{"compound": "kyawthuite (BiSbO4)", "method": "PBEsol", "remark": "the highest of several in any direction", "longitudinal optical phonon frequency at the Γ point [cm⁻¹]": 716}
{"compound": "celestine (SrSO4)", "method": "BEEF-vdW", "lattice constant a [angstrom]": 8.494, "b-axis lattice constant [angstrom]": 5.498, "c-axis lattice parameter [angstrom]": 7.023, "measured": "a = 8.36, b = 5.352, c = 6.858 Å (diffraction, on the paper's own axes)"}
{"compound": "monoclinic Cu2SnS3", "method": "B3LYP", "formation energy per atom [eV/atom]": -0.4, "measured": "formation enthalpy = -0.4557 eV/atom (powder, measured enthalpy of 2CuS + SnS reaction)"}
{"compound": "hexagonal Pd2Ge", "space_group": "P-62m", "method": "revPBE+D3", "net magnetic moment μ [Bohr magnetons per atom]": 0.0}
{"compound": "alpha-Mn2SiO4", "method": "RPBE", "cell volume per atom [Å3/atom]": 13, "measured": "volume = 11.61 Å³/atom (diffraction)"}
{"compound": "NaI", "space_group": "Fm-3m, #225", "method": "LDA", "single-crystal elastic constant C33 [GPa]": 44.4, "single-crystal elastic constant C44 [GPa]": 7.6, "single-crystal elastic constant C66 [GPa]": 7.6, "measured": "C44 = 7.26 GPa (NaCl type, single crystal)"}
{"compound": "Ag2In2GeSe6", "space_group": "Cc, #9", "method": "BEEF-vdW", "cell volume per atom [Å3/atom]": 29, "measured": "volume = 25.76 Å³/atom (diffraction)"}
{"compound": "InVO4-III", "system": "geometry optimized with r2SCAN", "method": "HSE06 with spin-orbit coupling", "computed smallest valence-to-conduction band separation at the same k-point [eV]": 4.71}
{"compound": "CuMnO2", "space_group": "C2/m, #12", "method": "HSEsol", "computed smallest valence-to-conduction band separation at the same k-point [eV]": 2.63}
{"compound": "rock-salt LaS", "space_group": "Fm-3m, #225", "system": "using the r2SCAN-rVV10 relaxed structure", "method": "RPA", "formation energy per atom [eV/atom]": -2.3, "measured": "formation enthalpy = -456 kJ/mol (298 K)"}
{"compound": "marokite (CaMn2O4)", "method": "revPBE+D3", "remark": "in its own antiferromagnetic order", "net magnetic moment μ [Bohr magnetons per atom]": 0.0}
{"compound": "SbTeI", "space_group": "C2/m", "method": "LDA", "lattice constant a [angstrom]": 13.430, "b-axis lattice constant [angstrom]": 4.173, "c-axis lattice parameter [angstrom]": 8.999, "lattice angle β [°]": 128.38, "measured": "a = 13.698, b = 4.229, c = 9.191 Å (monoclinic, single crystal, single-crystal XRD, on the paper's own axes)"}
{"compound": "Tl2CdSnSe4", "space_group": "I-42m, #121", "method": "r2SCAN0", "computed smallest valence-to-conduction band separation at the same k-point [eV]": 2.12, "measured": "band gap = 1.32 eV (300 K, optical absorption)"}
{"compound": "Pd(IO3)2", "space_group": "Pbca, #61", "method": "LAK", "computed bandgap energy [eV]": 1.5}
{"compound": "HfB2O5", "space_group": "P21/c", "method": "rVV10", "cell volume per atom [Å3/atom]": 9}
{"compound": "CaTa2O6", "space_group": "Pnma", "system": "on the r2SCAN structure", "method": "r2SCAN with independent particles and G0W0's gap, where absorption reaches 1 per μm", "computed E_g,opt [eV]": 5.70, "measured": "CaTa2O6 (phase not stated): band gap = 4.0 eV"}